| Compound | Symmetry | Case | Functional | Remark | Result | lab value |
|---|---|---|---|---|---|---|
| silicon diselenide | I-42d | - | GGA-PBEsol | - | max. Γ phonon freq. (computed cell) 442.9 cm^-1 | - |
| GaBr2 | C2/m | - | HSE06+D3(BJ) | - | max. Γ phonon freq. (computed cell) 324.4 cm^-1 | - |
| Zr4Se7S | Cm | - | r2SCAN+D3(BJ) | - | max. Γ phonon freq. (computed cell) 305.3 cm^-1; mixing energy relative to ZrS2 and ZrSe2 in the P63mc structure 1.118 meV atom⁻¹ | - |
| Co-Ir compound CoIr2 | P-3m1 | - | SevenNet-l3i5 (machine-learned potential) | - | max. Γ phonon freq. (computed cell) 334.6 cm^-1 | - |
| Pt-Pd-Au compound Pt4PdAu | P2/m | - | EAM (force field) | - | max. Γ phonon freq. (computed cell) 176.8 cm^-1; mixing energy relative to Pt2Pd and Pt2Au in the I4/mmm structure -3.322 meV atom⁻¹ | - |
| calcium ferrite-type strontium scandate | - | - | r²SCAN | - | max. Γ phonon freq. (computed cell) 644.7 cm^-1 | - |
| ordered InAs0.75P0.25 | Cm | - | GGA-PBEsol | - | max. Γ phonon freq. (computed cell) 298.7 cm^-1 | - |
| GaAl3As2PSb | Pm | - | HSE | - | max. Γ phonon freq. (computed cell) 413.1 cm^-1; mixing energy relative to GaAl3As3Sb and GaAl3P3Sb in the Amm2 structure 1.441 meV atom⁻¹ | - |
| Be3ZnSe4 (beryllium zinc selenide) | P-43m | - | GGA-PBEsol | - | max. Γ phonon freq. (computed cell) 556.6 cm^-1; mixing energy relative to ZnSe and BeSe in the F-43m structure 21.91 meV atom⁻¹ | - |
| AlGaP2O8 | C2 | - | GGA-PBEsol | - | max. Γ phonon freq. (computed cell) 1186 cm^-1; mixing energy relative to GaPO4 and AlPO4 in the C2221 structure 0.470 meV atom⁻¹ | - |
| TiSHBr | R3m | - | PET-OMat-S+D3(BJ) (machine-learned potential) | - | max. Γ phonon freq. (computed cell) 1244 cm^-1 | - |
| NaCd2GaSe4 | Pmn21 | - | HSE | - | max. Γ phonon freq. (computed cell) 256.2 cm^-1 | - |
| KLaS2 | R-3m | - | r²SCAN | - | max. Γ phonon freq. (computed cell) 247.8 cm^-1 | - |
| CsNaMg2As2 (cesium sodium magnesium arsenide) | P4mm | - | r²SCAN | - | max. Γ phonon freq. (computed cell) 353.6 cm^-1 | - |
| Sr2Mg4BiSb3 (strontium magnesium bismuth antimonide) | Amm2 | - | PET-OMAD-S (machine-learned potential) | - | max. Γ phonon freq. (computed cell) 297.4 cm^-1 | - |
| KRbAgRhF6 | F-43m | - | r2SCAN+D3(BJ) | - | max. Γ phonon freq. (computed cell) 522.9 cm^-1 | - |
| Hg3ZnSeSTe2 | Amm2 | - | r²SCAN | - | max. Γ phonon freq. (computed cell) 231.3 cm^-1; mixing energy relative to Hg3ZnSe2Te2 and Hg3ZnS2Te2 in the Amm2 structure -3.351 meV atom⁻¹ | - |
| SrCd2F6 (strontium cadmium fluoride) | P-31m | - | HSE | - | max. Γ phonon freq. (computed cell) 402.3 cm^-1 | - |
| ordered Sn0.75Ge0.25O2 | Immm | - | GGA-PBEsol | - | max. Γ phonon freq. (computed cell) 768.5 cm^-1; mixing energy relative to GeO2 and SnO2 in the P42/mnm structure 31.18 meV atom⁻¹ | - |
| CaFeOS | Cmc2_1 | fixed CaCoOS cell | MACE-MPA-0 (machine-learned potential) | doubtful | max. Γ phonon freq. (computed cell) 471.7 cm^-1 | - |
| ZnBeSe2 (zinc beryllium selenide) | I-42d | - | DFT-LDA | - | max. Γ phonon freq. (computed cell) 536.9 cm^-1 | - |
| ordered Ta0.5Nb0.5Pd | P4/mmm | - | SevenNet-0 (machine-learned potential) | - | max. Γ phonon freq. (computed cell) 180.3 cm^-1; mixing energy relative to NbPd and TaPd in the P4/mmm structure -7.417 meV atom⁻¹ | - |
| cuprous chromite | Cmcm | +1.5% uniaxial deformation along [100] | GGA-PBEsol | - | max. Γ phonon freq. (computed cell) 719.0 cm^-1; highest spin moment of any atom 2.403 μ_B; strain-induced change in total energy 1.502 meV atom⁻¹; uniaxial stress (tension positive) 3.058 GPa | CuCrO2 (R-3m): ordered moment 2.8 μB (for Cr, give or take 0.2, the largest moment of an elliptical helix, at 5 K, by neutron diffraction, on a single crystal) |
| Mg-La-Y compound Mg2LaY3 | P4/mmm | - | PET-OMat-S (machine-learned potential) | - | max. Γ phonon freq. (computed cell) 211.4 cm^-1; mixing energy relative to MgLa2 and MgY2 in the P4/mmm structure 4.502 meV atom⁻¹ | - |